formula, symmetry, case, functional, remark, result, lab value
KPt3BiS2, R-3m, -, r2SCAN+rVV10, the magnetic order is undecided, largest atomic magnetic moment 0.20 Bohr magnetons; magnetisation μ0M 0.00 T; spin polarization ratio at the Fermi energy (absolute value) 0.0 %; energy of the lowest non-ferromagnetic order relative to the ferromagnetic state 0.0 meV per magnetic atom, -
LaIrH6, Pa-3, -, r2SCAN, -, formation energy with respect to competing phases -86 meV/atom, -
ZnBe3MnS5, P3m1, -, r2SCAN+rVV10, -, net spin moment 0.00 μB per atom, -
Y4UIr, P4/mcc, -, PBE, -, computed band gap 0.00 eV, -
Zr3Se2Br6, P-3m1, -, r2SCAN+rVV10, -, mass density 4.94 g/cm3; formation energy with respect to competing phases 19 meV/atom; cohesive energy of the solid 4.50 eV per atom; electronic density of states at the Fermi level N(EF) 0.47 per eV per atom, -
AgNi(SeO3)2, P21/c, -, r2SCAN, -, largest atomic magnetic moment 1.53 Bohr magnetons; magnetisation μ0M 0.10 T; energy of the lowest non-ferromagnetic order relative to the ferromagnetic state 23 meV per magnetic atom, -
TaNBr, Pmmn, -, r2SCAN+rVV10, -, mass density 7.96 g/cm3; formation energy with respect to competing phases 66 meV/atom; cohesive energy of the solid 6.05 eV per atom; electronic density of states at the Fermi level N(EF) 0.20 per eV per atom, -
MnTaTe4, P-3m1, -, r2SCAN+rVV10, the magnetic order is undecided, largest atomic magnetic moment 3.56 Bohr magnetons; magnetisation μ0M 0.24 T; spin polarization ratio at the Fermi energy (absolute value) 28 %; energy of the lowest non-ferromagnetic order relative to the ferromagnetic state 2 meV per magnetic atom, -
Ca2CdAsP, Cmc21, "gap: HSE06, wavelength: 589, thickness: 500", r2SCAN with independent particles and HSE06's gap, -, independent-particle electronic dielectric constant 8.72, -
Sr2YTaO6, I4/m, -, r2SCANh, -, computed lowest direct bandgap 5.35 eV; mass density 6.40 g/cm3; formation energy with respect to competing phases 15 meV/atom, "Sr2YTaO6 (P21/c): band gap 4.7 eV (powder, diffuse reflectance)"
Sn3Ge2Sb2Te8, P-3m1, -, HSE06, -, computed band gap 0.49 eV, -
Li4ScMgBi3, C2221, -, HSE06, -, computed band gap 1.56 eV, -
KYTe2, R-3m, -, r2SCAN+rVV10, -, average volume per atom 35.0 A^3/atom, -
TlV3O6(SeO3)2, P63, -, r2SCAN+rVV10, -, formation enthalpy -1.86 eV per atom, -
ScMn6Ga2Ge4, P6/mmm, -, PBE, -, formation enthalpy -0.25 eV per atom, -
VHO, P4/mmm, -, r2SCAN linear response, -, spin-wave bandwidth (linear response) 1204 meV; Weiss temperature from linear-response exchange parameters 86 K; spin-wave speed c from linear-response exchange parameters 205.9 km/s, -
CsC2N3, Ima2, -, r2SCAN, -, net spin moment 0.00 μB per atom, -
Mn2SeS, R3m, transition: Néel, "r2SCAN fit to orders, Monte Carlo", -, T_N from exchange constants fitted to spin-configuration energies 127 K, -
Li2CaTiO4, I-42m, -, r2SCAN+U, -, net spin moment 0.00 μB per atom, -
CaScMoO4, Pnma, -, r2SCAN+U, -, largest atomic magnetic moment 1.69 Bohr magnetons; energy of the lowest non-ferromagnetic order relative to the ferromagnetic state -100 meV per magnetic atom, -
LiNiCrF6, P42nm, -, PBE, -, largest atomic magnetic moment 2.35 Bohr magnetons; magnetisation μ0M 0.12 T; energy of the lowest non-ferromagnetic order relative to the ferromagnetic state -25 meV per magnetic atom, -
B4C, Cm, -, diffusion Monte Carlo on cohesion (with LDA's fixed nodes), -, cohesive energy E_coh from diffusion quantum Monte Carlo 6.47 eV per atom, B4C (R-3m): cohesive energy 3020 kJ/mol
Zn2TaN3, R-3m, -, HSE06, -, formation enthalpy -0.48 eV per atom, -
Pu2PTe, R-3m, -, PBE, -, largest atomic magnetic moment 5.25 Bohr magnetons; magnetisation μ0M 1.17 T; spin polarization ratio at the Fermi energy (absolute value) 96 %; energy of the lowest non-ferromagnetic order relative to the ferromagnetic state 20 meV per magnetic atom, -
ZrH2Si2O5, C2, -, r2SCAN, -, clamped-ion dielectric permittivity ε(∞) 2.55, -
Cs3Pd3Tl4, P3m1, -, r2SCAN, -, mass density 5.37 g/cm3; formation energy with respect to competing phases 57 meV/atom; cohesive energy of the solid 2.43 eV per atom; electronic density of states at the Fermi level N(EF) 0.71 per eV per atom, -
CsAgPtTe2, P2/m, -, r2SCAN, -, formation enthalpy -0.60 eV per atom, -
TlGa4AsP4, P1, -, HSE06, -, computed lowest direct bandgap 1.81 eV, -
TiV2H, P4/nmm, -, r2SCAN, -, largest atomic magnetic moment 1.20 Bohr magnetons; magnetisation μ0M 0.00 T; spin polarization ratio at the Fermi energy (absolute value) 0.0 %; energy of the lowest non-ferromagnetic order relative to the ferromagnetic state -36 meV per magnetic atom, -
Hf3Ti2Si3, P63/mcm, -, r2SCAN, -, net spin moment 0.00 μB per atom, -
Cs3CoFeO5, Pm, -, r2SCAN+U, -, computed band gap 1.36 eV, -
FeCrVO7, P-1, -, r2SCAN+U, -, net spin moment 0.00 μB per atom, -